Computed values

Crystal; Symmetry; Method; Atomic volume [Å3/atom]; expt.
Ba3MoN3; P6_3/m, no. 176; HSE06; 24.6; -
Ir3Ge7; Im-3m; r2SCAN; 16.5; -
In2AsP; P-4m2; B3LYP; 28.3; -
BaSiO3; C2/c, no. 15; r2SCAN; 17.1; -
sulvanite-type Cu3NbS4; -; r2SCAN; 20.6; volume 20.80 Å³/atom (294 K, diffraction)
ZnSnSbP; Cc, no. 9; optB86b-vdW; 26.9; -
CaCrO3; Pnma; r²SCAN+U; 10.5; -
MgTeO3; R-3; r2SCAN; 14.7; -
Ba3Sn4Bi; I4/mcm; r²SCAN+rVV10; 35.4; -
V6Mo5Rh; Immm, no. 71; r2SCAN; 14.1; -
Pb2Ti3O8; P2_1/m, no. 11; r²SCANh; 14.1; -
Na2MgTl; P6_3/mmc, no. 194; r2SCAN; 28.6; -
MgCdSi2P4; I-4, no. 82; HSE06; 21.0; -
In3AlBi4; P-43m; r²SCAN+rVV10; 36.2; -
Zr3SiC2; P63/mmc; r2SCAN; 15.2; -
V6O13; Cm; r²SCAN+U; 11.5; V6O13 (Pc): volume 11.54 Å³/atom (95 K, diffraction)
Pr3Cu4Si4; Immm, no. 71; r2SCAN; 18.4; -
Ti10Ga3Sb3; Fmm2, no. 42; r2SCAN; 17.3; -
Ta2Nb2C3; C2/m, no. 12; r2SCAN; 12.5; -
MgGaF5; P1, no. 1; r²SCAN0; 11.9; -
GaGeSe; R-3m, no. 166; vdW-DF3-opt2; 24.5; -
Sc5Se8; C2/m, no. 12; r²SCAN+rVV10; 24.5; -
Mn2O(BO3); P21/c; r²SCAN+U; 10.3; -
La4P3Se; Cmmm, no. 65; r²SCAN+rVV10; 27.7; -
YFeAl4; P2_1/m, no. 11; r2SCAN; 17.4; -
Mg3SeS2; P-3m1, no. 164; PBE0; 18.5; -
ScInS3; Cmc2_1, no. 36; r²SCAN+rVV10; 22.4; -
GdCo3Ga2; P6/mmm, no. 191; r2SCAN; 14.9; -
CaAgPO4; Cmcm; r2SCAN; 12.8; -
Hg2GeF6; R3m, no. 160; r²SCAN+rVV10; 19.2; -
Ba6NiAg2; Amm2, no. 38; r²SCAN+rVV10; 38.5; -
Sr7HfN6; Pbcn, no. 60; r2SCAN; 20.1; -